r2SCAN+rVV10 predicts that RbGa3S5 (P21/c, #14) has a K0 of 24 GPa.
DFT-r2SCAN predicts that VMn2Co3Ge3 (Ima2, #46) has a K0 of 135 GPa.
r2SCAN+D4 predicts that GeSbSe (Pnna, #52) has a K0 of 22 GPa.
DFT-r2SCAN gives Hf2NH (P3m1) a K0 of 204 GPa.
When AgCuO2 (C2/m) is measured, the bulk modulus is 118.2 GPa (high-pressure X-ray powder diffraction to 36 GPa). r2SCAN+U predicts that AgCuO2 (P2/m, #10) has a K0 of 127 GPa.
DFT-r2SCAN gives Heusler Ni2ZnGe a K0 of 177 GPa.
r2SCAN+rVV10 gives ordered Cd0.5Zn0.5CN2 (I212121, #24) a K0 of 62 GPa.
r2SCAN+rVV10 predicts that Ga5Si2As5Te4 (C222, #21) has a K0 of 38 GPa.
r2SCAN+U gives Mo2O3(PO4)2 (Fmm2, #42) a K0 of 75 GPa.
r2SCAN+rVV10 predicts that K2InAlSn4 (Cc) has a K0 of 38 GPa.
DFT-r2SCAN gives MgHf2CoNi2Sb3 (Pnma, #62) a K0 of 105 GPa.
r2SCAN+rVV10 gives GeI2Br2 (F-43m, #216) a K0 of 5 GPa.
DFT-r2SCAN predicts that LaDyNi3P3O (P4/nmm, #129) has a K0 of 124 GPa.
r2SCAN+rVV10 gives CoNiBe2 (P4/mmm, #123) a K0 of 212 GPa.
r2SCAN+rVV10 predicts that Ca(IO3)2 (P21) has a K0 of 30 GPa.
DFT-r2SCAN predicts that Ba2La2Nd2Mg3HfTa2O18 (P21/c, #14) has a K0 of 146 GPa.